Calculated properties

At the HSE level, HgZn3STe3 (P3m1) (+2.4% biaxial strain in the (10-10) plane) shows a mean atomic volume of 29.0 A^3/atom. At the AM05 level, InFeLa3 (P4mm) shows a mean atomic volume of 28.1 A^3/atom. At the GGA-PBEsol level, Zn2CdMgS4 (Amm2) shows a mean atomic volume of 21.3 A^3/atom. According to HSE, ZrSc2N3 (Immm) (-0.5% axial strain in the [010] direction) has a mean atomic volume of 11.4 A^3/atom. At the r²SCAN level, Ca2MgSe3 (P-3m1) shows a mean atomic volume of 24.2 A^3/atom. At the r²SCAN level, SnGa3 (Pm-3m) shows a mean atomic volume of 20.5 A^3/atom. At the vdW-DF-cx level, AgPt2Sc (I4/mmm) shows a mean atomic volume of 16.3 A^3/atom. At the r²SCAN level, TaN (P-62m) (+1.6% biaxial strain in the (0001) plane) shows a mean atomic volume of 11.6 A^3/atom. In the lab, unstrained TaN (P-62m) shows a volume of 11.34 Å³/atom (diffraction). At the GGA-PBEsol level, AlIrRuHf (F-43m) shows a mean atomic volume of 15.0 A^3/atom. According to SCAN+rVV10, Cs2LiGaCl6 (Fm-3m) (at 1 GPa) has a mean atomic volume of 24.4 A^3/atom. According to OFR2, SnCuLa (F-43m) has a mean atomic volume of 24.6 A^3/atom. According to r2SCAN+D3(BJ), ScAs3Se4Te2 (Cm) has a mean atomic volume of 26.1 A^3/atom.